{"compound": "O'3-sodium nickelate", "system": "biaxial ε_∥ = -1.5%, (001) plane", "method": "r²SCAN", "lattice parameter along the a axis [angstrom]": 5.245, "b [angstrom]": 2.786, "cell parameter along the c axis [angstrom]": 5.567, "theoretical density [g/cm³]": 4.944, "mean NN distance [angstrom]": 1.991, "shortest center-to-vertex distance in the Na coordination polyhedron [angstrom]": 2.294, "experimental value": "NaNiO2 (C2/m): a = 5.321, b = 2.844, c = 5.582 Å (powder diffraction, on the paper's own axes); unstrained NaNiO2 (monoclinic low-temperature form, C2/m): density = 4.72 g/cm³"}
{"compound": "Sc4AgGa2In", "space_group": "R-3m", "system": "at 12 GPa", "method": "r²SCAN", "lattice parameter along the a axis [angstrom]": 4.652, "cell parameter along the c axis [angstrom]": 22.90, "theoretical density [g/cm³]": 6.289, "mean NN distance [angstrom]": 2.803, "shortest center-to-vertex distance in the Sc coordination polyhedron [angstrom]": 2.786, "first-shell Sc bond distance (max.) [angstrom]": 3.368}
{"compound": "Ni2CuAl4", "space_group": "R-3m, no. 166", "method": "r²SCAN", "lattice parameter along the a axis [angstrom]": 4.057, "cell parameter along the c axis [angstrom]": 19.59, "theoretical density [g/cm³]": 5.155, "mean NN distance [angstrom]": 2.433}
{"compound": "Sc2Ag2Cu2MgIn", "space_group": "P-4m2", "method": "r²SCAN", "remark": "doubtful: the k-mesh, or the interpolation on it, may be too coarse", "lattice parameter along the a axis [angstrom]": 4.606, "cell parameter along the c axis [angstrom]": 6.637}
{"compound": "Fe7Sn", "space_group": "I4/mmm", "method": "GGA-PBEsol", "lattice parameter along the a axis [angstrom]": 4.023, "cell parameter along the c axis [angstrom]": 11.90, "theoretical density [g/cm³]": 8.788, "mean NN distance [angstrom]": 2.465}
{"compound": "Sr6TaO8", "space_group": "Fm-3m, no. 225", "method": "r²SCAN", "lattice parameter along the a axis [angstrom]": 10.20, "theoretical density [g/cm³]": 5.227, "mean NN distance [angstrom]": 2.301, "shortest center-to-vertex distance in the O coordination polyhedron [angstrom]": 2.018, "first-shell O bond distance (max.) [angstrom]": 2.550}
{"compound": "ordered Sn0.5Ge1.5Pb3", "space_group": "I-4m2, no. 119", "method": "r²SCAN", "lattice parameter along the a axis [angstrom]": 4.596, "cell parameter along the c axis [angstrom]": 33.37, "theoretical density [g/cm³]": 7.442, "mean NN distance [angstrom]": 2.805, "shortest center-to-vertex distance in the Sn coordination polyhedron [angstrom]": 2.899, "first-shell Sn bond distance (max.) [angstrom]": 2.899}
{"compound": "La3RuGa", "space_group": "Fmmm, no. 69", "method": "r²SCAN", "lattice parameter along the a axis [angstrom]": 6.756, "b [angstrom]": 9.567, "cell parameter along the c axis [angstrom]": 16.34, "theoretical density [g/cm³]": 7.387, "mean NN distance [angstrom]": 2.929, "shortest center-to-vertex distance in the Ru coordination polyhedron [angstrom]": 3.030}
{"compound": "SbIn3S4Te2", "space_group": "Cm, no. 8", "system": "+0.8% uniaxial strain parallel to [001]", "method": "HSE", "lattice parameter along the a axis [angstrom]": 13.15, "b [angstrom]": 7.619, "cell parameter along the c axis [angstrom]": 8.341, "theoretical density [g/cm³]": 4.239, "mean NN distance [angstrom]": 2.535, "shortest center-to-vertex distance in the Te coordination polyhedron [angstrom]": 2.723}
{"compound": "NbMo3Se7Te", "space_group": "P3m1, no. 156", "system": "biaxial ε_∥ = -2%, (0001) plane", "method": "r2SCAN+D3(BJ)", "lattice parameter along the a axis [angstrom]": 3.303, "cell parameter along the c axis [angstrom]": 26.28, "theoretical density [g/cm³]": 7.095, "mean NN distance [angstrom]": 2.547, "shortest center-to-vertex distance in the Te coordination polyhedron [angstrom]": 2.696, "first-shell Te bond distance (max.) [angstrom]": 2.696}
{"compound": "MgV2ZrO6", "space_group": "R3, no. 146", "system": "spin-polarized, FM", "method": "r²SCAN", "lattice parameter along the a axis [angstrom]": 5.173, "cell parameter along the c axis [angstrom]": 13.92, "theoretical density [g/cm³]": 4.840, "mean NN distance [angstrom]": 1.998}
{"compound": "Au3InSb2", "space_group": "Cmcm, no. 63", "method": "r²SCAN", "lattice parameter along the a axis [angstrom]": 13.18, "b [angstrom]": 7.597, "cell parameter along the c axis [angstrom]": 5.586, "theoretical density [g/cm³]": 11.28, "mean NN distance [angstrom]": 2.830}
{"compound": "AgInS2", "space_group": "R-3m", "method": "HSE", "lattice parameter along the a axis [angstrom]": 3.780, "cell parameter along the c axis [angstrom]": 19.45, "theoretical density [g/cm³]": 5.935, "mean NN distance [angstrom]": 2.679, "shortest center-to-vertex distance in the S coordination polyhedron [angstrom]": 2.637, "first-shell S bond distance (max.) [angstrom]": 2.805, "experimental value": "a = 3.772, c = 19.349 Å (293 K, synchrotron powder X-ray diffraction); AgInS2 (chalcopyrite, I-42d): density = 5 g/cm³ (X-ray)"}
{"compound": "orthorhombic tin(II) selenide", "space_group": "Pnma, no. 62", "method": "r2SCAN+rVV10", "lattice parameter along the a axis [angstrom]": 11.59, "b [angstrom]": 4.131, "cell parameter along the c axis [angstrom]": 4.572, "theoretical density [g/cm³]": 5.996, "mean NN distance [angstrom]": 2.755, "shortest center-to-vertex distance in the Sn coordination polyhedron [angstrom]": 2.755, "experimental value": "a = 11.515, b = 4.159, c = 4.451 Å (on the paper's own axes), density = 6.179 g/cm³"}
{"compound": "A15 Mo3Pt", "space_group": "Pm-3n, no. 223", "method": "r²SCAN", "lattice parameter along the a axis [angstrom]": 4.990, "theoretical density [g/cm³]": 12.91, "mean NN distance [angstrom]": 2.569, "shortest center-to-vertex distance in the Pt coordination polyhedron [angstrom]": 2.790, "first-shell Pt bond distance (max.) [angstrom]": 2.790, "experimental value": "a = 4.987 Å"}
{"compound": "SrRhNiBiSb", "space_group": "P4/nmm", "method": "r²SCAN", "lattice parameter along the a axis [angstrom]": 4.617, "cell parameter along the c axis [angstrom]": 10.43, "theoretical density [g/cm³]": 8.666, "mean NN distance [angstrom]": 2.753}
{"compound": "Co6TiSi4", "space_group": "P-6m2, no. 187", "system": "at 2 GPa", "method": "r²SCAN", "lattice parameter along the a axis [angstrom]": 6.436, "cell parameter along the c axis [angstrom]": 3.461, "theoretical density [g/cm³]": 6.873, "mean NN distance [angstrom]": 2.267, "shortest center-to-vertex distance in the Co coordination polyhedron [angstrom]": 2.205, "first-shell Co bond distance (max.) [angstrom]": 2.826}
{"compound": "Ti2Rh2GaAl", "space_group": "P-6m2", "method": "r²SCAN", "lattice parameter along the a axis [angstrom]": 4.392, "cell parameter along the c axis [angstrom]": 5.233, "theoretical density [g/cm³]": 7.566, "mean NN distance [angstrom]": 2.554}
{"compound": "Sc2TaNbO8", "space_group": "Pnc2, no. 30", "system": "biaxial ε_∥ = +1.2%, (001) plane", "method": "r²SCAN", "lattice parameter along the a axis [angstrom]": 5.088, "b [angstrom]": 4.589, "cell parameter along the c axis [angstrom]": 12.07, "theoretical density [g/cm³]": 5.793, "mean NN distance [angstrom]": 1.975, "shortest center-to-vertex distance in the Nb coordination polyhedron [angstrom]": 1.892}
{"compound": "SbAs5S3Se6", "space_group": "Cm, no. 8", "system": "+3% uniaxial strain parallel to [100]", "method": "r2SCAN+D3(BJ)", "lattice parameter along the a axis [angstrom]": 6.726, "b [angstrom]": 11.21, "cell parameter along the c axis [angstrom]": 9.675, "theoretical density [g/cm³]": 4.994, "mean NN distance [angstrom]": 2.454, "shortest center-to-vertex distance in the S coordination polyhedron [angstrom]": 2.353}
{"compound": "Ba3Be3As2PH3", "space_group": "R3, no. 146", "method": "HSE", "lattice parameter along the a axis [angstrom]": 7.057, "cell parameter along the c axis [angstrom]": 14.93, "theoretical density [g/cm³]": 4.818, "mean NN distance [angstrom]": 1.940, "shortest center-to-vertex distance in the H coordination polyhedron [angstrom]": 1.452, "first-shell H bond distance (max.) [angstrom]": 1.452}
{"compound": "Ta3ZnN", "space_group": "Cmcm", "system": "at 4 GPa", "method": "r²SCAN", "lattice parameter along the a axis [angstrom]": 3.153, "b [angstrom]": 10.69, "cell parameter along the c axis [angstrom]": 8.265, "theoretical density [g/cm³]": 14.84, "mean NN distance [angstrom]": 2.248, "shortest center-to-vertex distance in the Zn coordination polyhedron [angstrom]": 2.609}
{"compound": "Sn3Br4I2", "space_group": "P-3m1", "system": "-1% biaxial strain in the (0001) plane", "method": "r2SCAN+rVV10", "lattice parameter along the a axis [angstrom]": 4.341, "cell parameter along the c axis [angstrom]": 19.80, "theoretical density [g/cm³]": 4.777, "mean NN distance [angstrom]": 3.034, "shortest center-to-vertex distance in the Br coordination polyhedron [angstrom]": 2.990, "first-shell Br bond distance (max.) [angstrom]": 2.999}
{"compound": "SeO2", "space_group": "P1", "method": "rev-vdW-DF2", "lattice parameter along the a axis [angstrom]": 4.255, "b [angstrom]": 4.419, "cell parameter along the c axis [angstrom]": 5.211, "theoretical density [g/cm³]": 3.859, "mean NN distance [angstrom]": 1.712, "shortest distance between selenium and a neighbouring atom [angstrom]": 1.646, "experimental value": "SeO2 (downeyite, P42/mbc): density = 4.15 g/cm³"}